Calculated properties

monoclinic BiIn3Pb2S8 (#12); r²SCAN; E_form -0.63 eV atom⁻¹
cubic K2S3Sn2 (#199), (301) surface plane; r2SCAN+rVV10; surface energy γ 0.29 J m⁻²
RbGaSb4 (Pnma), temperature: 600, bands: hse06, carriers: electrons, doping: 19; phonons at Γ and the response to a field (r2SCAN+rVV10); total (electronic + ionic) dielectric constant passed to AMSET 12.6; ħω_po 13 meV
cubic Ca3InO (#221); Meep, on r2SCAN; WGP ER (λ = 248 nm) 14.8 dB; wire-grid transmission for the passed polarisation at 248 nm 39 %
orthorhombic As2BaBe8P4 (#71); r2SCAN+rVV10; Debye average elastic wave velocity (vm) 4.76 km/s; max. P-wave velocity VP over all directions 7.46 km/s; minimum acoustic velocity v_min over all propagation directions 3.86 km/s; polycrystalline specific acoustic impedance ρv_L 24.7 MRayl; minimum lattice thermal conductivity at 300 K (Cahill model) 1.17 W/(m K)
CuPtO2 (Pmna); r2SCAN+U; D_calc 10.14 g/cc; E_compound − E_competing phases 30 meV/atom
tetragonal barium manganese arsenide (#139), (001) surface plane; r²SCAN; valence band maximum below the vacuum level 1.44 eV
cubic nickel(II) sulfide (#225); r²SCAN; K0 111 GPa [measured: NiS (NiAs type, P63/mmc): bulk modulus = 156 GPa (diamond-anvil powder XRD)]
cubic CdLa6Y (#225); GGA-PBEsol; calculated VBM–CBM gap 0.00 eV
tetragonal Cu3Si2Ti (#129), spin-orbit: if heavy; phonons alone in r2SCAN, at 300 K; resistivity due to phonon scattering at 300 K, calculated with the r2SCAN functional and any correction for spin-orbit interaction 14.60 uOhm cm; electron MFP at 300 K (r²SCAN, incl. SOC correction if any) 11.9 nm
monoclinic CuHgO2 (#14); r2SCAN+U; average volume per atom 13.0 Å³/atom
trigonal Be4CuFO4 (#164); r2SCAN+U; D_calc 3.90 g/cc; E_compound − E_competing phases 8 meV/atom
hexagonal B4CScTi2 (#194); r²SCAN; average volume per atom 9.5 Å³/atom
monoclinic Ag2HgSSe3Si (#8); PBEsol, with the gap widened to HSE06's; high-frequency dielectric constant with the band gap corrected to the HSE06 value 7.9; ε_static (Eg widened to the HSE06 value) 13.6
C3Nb4Si MAX phase, (10-12) surface plane; r²SCAN; surface energy γ 2.17 J m⁻²
SrFe2OS2 (Pmmn); HSE; calculated VBM–CBM gap 2.50 eV
BiSbS3 (C2/m); r2SCAN+D4; E_form -0.34 eV atom⁻¹
GeS2 (Cmc21); r2SCAN+rVV10; average volume per atom 23.2 Å³/atom [measured: GeS2 (I-42d): volume = 22.88 Å³/atom (diffraction)]
rhombohedral Pt2Te3 (#166), spin-orbit: if heavy; Ziman's formula (on r2SCAN's electron-phonon coupling, with PBEsol's spin-orbit correction); d ln ρe-ph/dT at T = 300 K (r2SCAN, SOC-corrected where applicable) 0.348 % per K
hexagonal Be2Sc (#191); r²SCAN; G-modulus 77 GPa; elastic modulus 181 GPa
rhombohedral IrRhSe3 (#148); r2SCAN+rVV10; E_form -0.42 eV atom⁻¹
tetragonal N5Zr6 (#139), (100) surface plane; r²SCAN; work function Φ 2.57 eV
orthorhombic Ni6TiV2 (#71); r²SCAN; D_calc 8.07 g/cc; E_compound − E_competing phases 65 meV/atom; cohesive energy 4.92 eV atom⁻¹; DOS at EF 0.69 per eV per atom
β-yttrium disilicate (#12), temperature: 300; r²SCAN; phonon thermal conductivity along the c axis at 300 K from r2SCAN Boltzmann transport calculations 8.87 W/(m K); ratio of lattice thermal conductivity to coefficient of linear thermal expansion at 300 K (r2SCAN) 5.14 MW/m [measured: thermal conductivity = 5.4 W/(m K) (295 K)]
monoclinic Ba8Fe7GaO28Si4 (#3); r2SCAN+U (remark: the magnetic order is undecided); magnetization M 0.10 μB per atom
trigonal Mg2NiO3 (#164); r²SCAN; K0 182 GPa
LiSrO (P4/nmm), (210) surface; r²SCAN; work function Φ 2.25 eV
monoclinic As2O9Sb2Tl2 (#14), (012) surface plane; r²SCAN; surface energy γ 0.19 J m⁻²
trigonal CaLi2MgP2 (#156); SCAN; magnetization M 0.00 μB per atom
PtTiO4 (I41md); r2SCAN+U; average volume per atom 10.7 Å³/atom
Mn7Ni4Al5 (P4mm); r²SCAN; G-modulus 76 GPa; elastic modulus 184 GPa
orthorhombic AsCdPZn (#19); r²SCAN; K0 69 GPa